Calculated properties

Formula; Symmetry; Case; Method; Remark; Result; experiment
SrHfV2O8; C2/m, no. 12; -; r²SCAN; -; formation energy per atom -3.08 eV per atom; -
Th2Ta6O19; P63/m; no spin; r²SCAN; -; atomic volume 13.1 Å³ per atom; -
PdPtCu; R3m, no. 160; -; r²SCAN; -; atomic volume 14.1 Å³ per atom; -
SClF3; P-43m, no. 215; -; r2SCAN+D4; -; "mass density 1.90 g cm⁻³; energy relative to competing phases 55 meV atom⁻¹"; -
triplite (manganese(II) phosphate fluoride); -; -; r2SCAN+rVV10; -; magnetization M 0.00 Bohr magnetons per atom; -
CsRb2TlSe2; P21/m; -; r2SCAN+rVV10; -; "shear modulus G 6 GPa; modulus of elasticity in tension 17 GPa"; -
cobalt; P4132, no. 213; -; r²SCAN; -; "mass density 8.97 g cm⁻³; energy relative to competing phases 60 meV atom⁻¹; crystal binding energy relative to isolated atoms 4.67 eV per atom; density of states at the Fermi energy 0.71 per eV per atom"; "Co (P63/mmc): cohesive energy = 4.44 eV per atom (sublimation energy); Co (hexagonal, P63/mmc): density = 8.9 g/cm³ (298 K)"
potassium dithionate; P-3m1, no. 164; -; GGA-PBE; -; "mass density 2.30 g cm⁻³; energy relative to competing phases 45 meV atom⁻¹; crystal binding energy relative to isolated atoms 4.27 eV per atom"; K2S2O6 (hexagonal, P321): density = 2.278 g/cm³
CuCrCl4; P4/mmm, no. 123; -; r²SCAN; -; magnetization M 0.00 Bohr magnetons per atom; -
Cs3MnO2(SeO3); P-1, no. 2; -; r2SCAN+U; -; formation energy per atom -1.60 eV per atom; -
zirconium triiodide; P63/mcm, no. 193; -; r2SCAN+D3; -; formation energy per atom -1.11 eV per atom; formation enthalpy = -431 kJ/mol (hexagonal)
LiMoO2; I41/amd; -; r2SCAN+U, by a search for non-collinear orders; -; net moment μ_net with unconstrained spin directions 0.00 μB per formula unit; -
Rb2CuAuI6; C2/m; -; HSEsol; -; calculated bandgap energy 1.55 eV; -
cesium hexabromopalladate(IV); P63mc, no. 186; -; HSEsol; -; "calculated smallest valence-to-conduction band separation at the same k-point 2.07 eV; mass density 4.75 g cm⁻³; energy relative to competing phases 18 meV atom⁻¹"; -
CoMoO(PO4); C2/c, no. 15; -; r2SCAN+U; -; "site magnetic moment (max.) 2.61 μB; volume magnetization μ_0M 0.00 T; magnetic energy difference ΔE = E_other − E_FM (lowest-energy other order) -36 meV per magnetic atom"; -
TaV2Co3Sb3; Imm2, no. 44; -; GGA-PBE; -; formation energy per atom -0.19 eV per atom; -
CsKS3; Pnma; -; r2SCAN+rVV10; -; atomic volume 30.5 Å³ per atom; -
cadmium hydroxide; Pmn21, no. 31; -; r2SCAN+D4; -; "mass density 5.01 g cm⁻³; energy relative to competing phases 23 meV atom⁻¹"; Cd(OH)2 (P-3m1): density = 4.79 g/cm³ (given as specific gravity)
Cs4CaNi3F12; R-3m, no. 166; -; r²SCAN; the magnetic order is undecided; magnetization M 0.30 Bohr magnetons per atom; -
spinel zinc thioaluminate; -; -; GGA-PBE; -; atomic volume 18.3 Å³ per atom; volume = 17.88 Å³/atom (diffraction)
LiYSiO4; Fdd2, no. 43; -; r²SCAN; -; atomic volume 12.2 Å³ per atom; -
RbK3Pt2C4; P63mc, no. 186; -; r²SCAN; -; "shear modulus G 18 GPa; modulus of elasticity in tension 47 GPa"; -
Li2NbReAl2; P4/nmm, no. 129; -; r²SCAN; -; "site magnetic moment (max.) 0.05 μB; volume magnetization μ_0M 0.03 T; abs(P(E_F)) 7 %; magnetic energy difference ΔE = E_other − E_FM (lowest-energy other order) 3 meV per magnetic atom"; -
CsGa4As3Se2; P-4m2, no. 115; -; r²SCAN; -; "mass density 5.15 g cm⁻³; energy relative to competing phases 37 meV atom⁻¹; crystal binding energy relative to isolated atoms 3.27 eV per atom"; -